Calculated properties

We ran HSE06 on Ga substituting for Hg (site 1 of 2) in triclinic Cd3 Hg2 Mg1 Te6 (P1, no. 1) (sublattice concentration 1/4) (remark: doubtful: it includes the strain energy of another functional's geometry) and found that its energy of substitution is 0.49 eV.
We ran r2SCAN on a (100)-oriented slab of Ag4 Zn5 (approximately 8 Å thick, {110} in cubic notation) and found that its electron work function is 4.16 eV.
We ran LAK on orthorhombic Cd1 Hg2 S3 (Cmc21, no. 36) (remark: doubtful: it includes the strain energy of another functional's geometry) and found that its enthalpy of formation is -0.34 eV/atom.
We ran PBEsol on Ga substituting for Al in TiCuAl (Imma) (1 in 12) (remark: doubtful: it relaxed to a cell whose proportions differ from the given one's by over 8%) and found that its near-Fermi-level density of states (DOS, window half-width ≈ 0.4 eV) is 0.859 states/eV per atom, its electron spin polarization in an energy window around EF is -7.12 %, its M_tot per cell is 10.51 μB and its highest spin moment of any atom is 0.720 μB.
When trigonal Au1 Pt2 Te3 (P-3m1, no. 164) is calculated with HSE12, the near-Fermi-level density of states (DOS, window half-width ≈ 0.4 eV) is 0.260 states/eV per atom.
We ran PBEsol on a neutral Ge vacancy defect (site 3 of 6) in triclinic Ge6 Se1 Sn2 Te7 (P1, no. 1) (relative to the pure elements, supercell of 32 atoms) and found that its ΔEf is 0.39 eV.
We ran PET-OMat-S (machine-learned potential) on triclinic Ag2 As2 Rb4 S7 Se1 (P1, no. 1) (dopants on mutually distant sites) and found that its pair binding energy (negative = bound) is -0.013 eV.
We ran r2SCAN on tetragonal ordered TiIn0.5Al0.5(110) (P4/mmm, no. 123) (6.1 Å thick film) and found that its mean nearest-neighbour (NN) spacing is 2.831 Å, its vertical distance between the film's topmost and bottommost nuclei is 4.473 Å and its minimum nearest-neighbour distance is 2.769 Å.
We ran r2SCAN on tetragonal Ba2 Ge1 In4 Sn3 (P-4m2, no. 115) and found that its unit cell dimension a is 5.287 Å and its c is 10.94 Å.
As measured, In0.75Ga0.25P (P63mc) has a band gap of 1.6 eV (nanostructure, 10 K, photoluminescence assigned to band-to-band emission). We ran r2SCAN on a neutral Ga vacancy defect (site 1 of 2) in rhombohedral ordered In0.75Ga0.25P (R3m, no. 160) (48-atom host supercell) and found that its theoretical largest spacing between adjacent energy levels near the Fermi level is 0.627 eV and its theoretical E_LUMO − E_HOMO is 0.000 eV.
In experiments on CeIr2B2C (I4/mmm), a = 3.849, c = 10.357 Å (diffraction). When CeIr2B2C (I4/mmm) is calculated with r2SCAN, the unit cell dimension a is 3.852 Å, the c is 10.30 Å, the ρ_calc is 12.13 g/cm^3, the mean nearest-neighbour (NN) spacing is 1.945 Å and the mean bond length at the Ir site for 4-fold coordination is 2.198 Å.
When F substituting for O (next to 1 Mo) in natrochalcite-type NaH3Co2Mo2O10 (sublattice concentration 1/20) is calculated with PBEsol (remark: doubtful: the cell isn't fully relaxed), the M_tot per cell is 11 μB and the highest spin moment of any atom is 2.415 μB.
When tetragonal Mn3 Ni12 Ta1 (P4/mmm, no. 123) is calculated with HSE06 (remark: doubtful), the enthalpy of formation is -0.26 eV/atom.
We ran PBEsol+D3 on the (010) surface of InGa4As4Sb (Imm2) (8.3 Å film) and found that its CBM depth below vacuum is 3.84 eV.
We ran r²SCAN+SOC on Ag substituting for In in tetragonal In1 Ir2 W1 (P4/mmm, no. 123) (sublattice concentration 1/8) and found that its near-Fermi-level density of states (DOS, window half-width ≈ 0.4 eV) is 0.486 states/eV per atom.
We ran HSE06 on rhombohedral Bi1 Lu1 O2(11-20) (R-3m, no. 166) (6.8 Å thick film) (remark: doubtful) and found that its theoretical minimum direct energy gap is 0.509 eV.
When orthorhombic Hf1 Se2 (Pca21, no. 29) is calculated with PBEsol, the average electron effective mass is 0.57 m0.
We ran r²SCAN+D3(BJ) on neutral antisite S on the Mo sublattice in orthorhombic Mo2 S8 Ti1 W1 (Imm2, no. 44) (24-atom host supercell) and found that its near-Fermi-level density of states (DOS, window half-width ≈ 0.4 eV) is 0.366 states/eV per atom.
We ran r2SCAN on Mn substituting for Ag in tetragonal Ag1 Al1 Se4 Si1 (I-4, no. 82) (sublattice concentration 1/5) and found that its theoretical largest spacing between adjacent energy levels near the Fermi level is 1.886 eV and its theoretical E_LUMO − E_HOMO is 0.124 eV.
When tetragonal Ag1 Co2 Cu1 (I4/mmm, no. 139) is calculated with PBEsol, the bulk elastic modulus is 176 GPa.
We ran mBEEF on rhombohedral As2 Cr1 Sc1(11-20) (R-3m, no. 166) (5.6 Å thick film) and found that its electron work function is 4.53 eV.
We ran PBEsol on a neutral As vacancy defect in monoclinic As1 F1 Hf1 O4 (C2/m, no. 12) (relative to the pure elements, supercell of 28 atoms) and found that its ΔEf is 9.07 eV.
When a neutral F interstitial in IrCoPbO6 (P312) (27-atom cell) is calculated with HSE06 (remark: doubtful: the cells may be in different spin or electronic states, so their differences needn't come from the stated change), the near-Fermi-level density of states (DOS, window half-width ≈ 0.4 eV) is 0.272 states/eV per atom.
We ran r²SCAN+SOC on the (10-10) surface of HfTaN2 (P-3m1) (7.7 Å film) and found that its near-Fermi-level density of states (DOS, window half-width ≈ 0.2 eV) is 0.496 states/eV per atom.